[r2SCAN] KTlCl2 (P-3m1), on the lattice of KTlBr2: hole effective mass m_h* harmonically averaged over directions = 1.760 m0
[PBEsol] InMnO3 (Pnma): volume = 10.6 Å³/atom
[HSE06] CdHg3S2Se2 (P3m1), at 8 GPa: computed minimum direct energy gap = 0.453 eV
[PET-OMat-S (machine-learned potential)] GaAl2P2Sb (Imm2, no. 44): B_0 = 66 GPa
[PBEsol] LaBiTi2O6 (R32, no. 155), at 7.5 GPa: volume = 11.6 Å³/atom
[LDA] Ba2ZrTiO6 (Fm-3m, no. 225), +1.5% biaxial strain in the (001) plane: volume = 13.5 Å³/atom
[PBEsol] ordered Sc0.5In0.5N (R-3m, no. 166) (remark: without LO-TO splitting): maximum zone-center phonon frequency (no LO-TO splitting) = 580 cm⁻¹
[PBE+D4] KLiSe (P4/nmm, no. 129), -0.8% uniaxial strain along [100]: strain energy E_s = 0.218 meV atom⁻¹, applied uniaxial stress (σ > 0 for tension) = -0.365 GPa
[HSE06@PBE] Ba2LaRuO6 (P-1, no. 2), at 5 GPa: computed band gap E_g = 2.13 eV
[SevenNet-l3i5 (machine-learned potential)] Sr2SnNbO6 (P4/mmm, no. 123): volume = 13.9 Å³/atom
[r2SCAN] α-ZrSi (Pnma), -3% biaxial strain in the (001) plane: volume = 16.9 Å³/atom; vs lab value: unstrained ZrSi (Pnma): volume = 17.41 Å³/atom (diffraction)
[AM05] BiScO3 (Pm-3m, no. 221) (remark: doubtful: it includes the strain energy of another functional's geometry): E_f = -2.15 eV per atom